triclinic BiTaO4 by GW (G0W0 from r²SCAN) -> calculated direct band gap 4.50 eV, quasiparticle renormalization factor Z at the VBM 0.77, quasi-particle pole strength at the conduction band bottom 0.81, calculated electronic band gap E_g with SOC included 4.16 eV, calculated min. direct gap (incl. SOC) 4.16 eV [lab value: band gap 2.77 eV (powder, UV-visible diffuse reflectance), band gap 3.06 eV (powder, UV-vis diffuse reflectance)]